Crystal	Space group	experimental value	Method	Result
B2 cobalt aluminide	Pm-3m	-	vdW-DF2	net magnetic moment μ 0.00 Bohr magnetons per atom
KTP-type thallium titanyl phosphate	-	volume 13.72 Å³/atom (293 K, diffraction)	revPBE	volume 14.8 Å³ per atom